compound; symmetry; system; theory; remark; result; measured
ZrOSe; P213; -; derived from a search for surface states (r²SCAN); may differ on a face or cut of like energy; semilocal Eg(surface)/Eg(bulk) 97 %; -
(01-12)-oriented LiNbO3-type magnesium metastannate surface; -; -; DFT-r2SCAN; may be polar; specific surface energy 1.87 J/m2; -
(301)-oriented tetragonal CoPt8 surface; #139; -; DFT-r2SCAN; -; H2S adsorption energy ΔE_ads in the molecular state from r2SCAN -0.91 eV; -
(31-1)-oriented monoclinic Ag3Al5 surface; #8; -; r²SCAN+rVV10; -; specific surface energy 1.00 J/m2; -
monoclinic Cs8In2O7; #14; -; DFT-r2SCAN; -; magnetic moment per atom 0.00 μB per atom; -
chalcopyrite TlCuTe2; -; -; r²SCAN+rVV10; -; "modulus of rigidity 18 GPa; E-modulus 48 GPa"; -
tetragonal PbTe3; #123; -; r²SCAN+rVV10; -; volume per atom 33.1 Å³ per atom; -
orthorhombic Ag2SiSeS2; #36; -; r²SCAN+rVV10; -; formation energy per atom -0.39 eV per atom; -
(101)-oriented cadmium silicon phosphide chalcopyrite surface; -; -; DFT-r2SCAN; perhaps lowered by a distortion; specific surface energy 0.98 J/m2; -
tetragonal Cu2MgO4; #88; -; DFT-HSE06; -; magnetic moment per atom 0.00 μB per atom; -
Ra3Er2O5Br2; I4/mmm; -; DFT-HSE06; 4f levels left out; computed E_gap 5.23 eV; -
Ba24MnVW6O48; Fm-3m; no spin; DFT-HSE06; -; formation energy per atom -2.48 eV per atom; -
LuPt2Si; Pnma; -; DFT-PBEsol; -; bulk modulus B0 178 GPa; -
tetragonal CuZn2AlS4; #82; -; DFT-HSE06; -; magnetic moment per atom 0.00 μB per atom; -
ZnMnAl4Se8; P-4; -; DFT-r2SCAN; -; "max. atomic moment 4.30 μB; μ0M 0.00 T; energy of the lowest non-ferromagnetic order relative to the ferromagnetic state -4 meV per magnetic atom"; -
W15IrC16; Fmm2; compare: mixture; DFT-PBEsol; -; "PBEsol equilibrium volume 10.26 Å³ per atom; PBEsol formation energy -0.169 eV per atom"; -
orthorhombic Ca5Ga2N4; #64; -; DFT-PBEsol; -; "modulus of rigidity 50 GPa; E-modulus 123 GPa"; -
TaMnPt2; I4/mmm; neutral Mn vacancy; DFT-r2SCAN; -; vacancy-induced change in total magnetic moment 2.18 μB; -
tetragonal Pd14AgSn; #123; -; DFT-r2SCAN; -; formation energy per atom -0.14 eV per atom; -
rhombohedral CuTaO3; #167; -; DD-RSH-CAM with spin-orbit coupling; -; computed E_gap 2.82 eV; band gap 2.23 eV (powder, diffuse reflectance)
(100)-oriented cubic Fe3Sn7 surface; #229; -; DFT-r2SCAN; -; CO2 adsorption energy ΔE_ads in the molecular state from r2SCAN -0.10 eV; -
alpha-Hg2MoO4; C2/c; -; a fit to the RPA's screening (on r²SCAN's bands); -; inverse range of the dielectric screening 1.30 Å⁻¹; -
(310)-oriented tetragonal Fe2BeSi surface; #139; -; DFT-r2SCAN; -; work function Φ 4.43 eV; -
alpha-Y2TiO5; -; gap: HSE06, wavelength: 589, thickness: 500; r²SCAN with independent particles and HSE06's gap; -; "polarization-dependent absorption edge shift 0.29 eV; absorption coefficient at 589 nm 0.00 per μm; theoretical maximum solar cell efficiency for a film 500 nm thick 0.0 %; ε∞ (IPA) 3.86; νd 38.2"; -
tetragonal CuNiMnO4; #91; -; r²SCAN+U; -; magnetic moment per atom 0.57 μB per atom; -
hexagonal Ti6CoAs2; #189; -; DFT-r2SCAN; -; bulk modulus B0 146 GPa; -
Ca2MgCu2; C2/c; (31-1) surface; DFT-r2SCAN; -; work function Φ 3.39 eV; -
Rb2TeSe4; C2/m; (100) surface; r²SCAN+rVV10; -; specific surface energy 0.31 J/m2; -
rhombohedral YTe7S16; #166; -; HSE06+D3; -; formation energy per atom -0.09 eV per atom; -
(001)-oriented tetragonal ZrTaC2 surface; #141; -; r²SCAN+rVV10; -; specific surface energy 1.97 J/m2; -
tetragonal Ti5Si3 (pentatitanium trisilicide); #140; -; DFT-PBEsol; -; volume per atom 14.8 Å³ per atom; Ti5Si3 (P63/mcm): volume 15.57 Å³/atom (diffraction)
monoclinic ScNb2O6; #14; -; DFT-r2SCAN; the magnetic order is undecided; magnetic moment per atom 0.10 μB per atom; -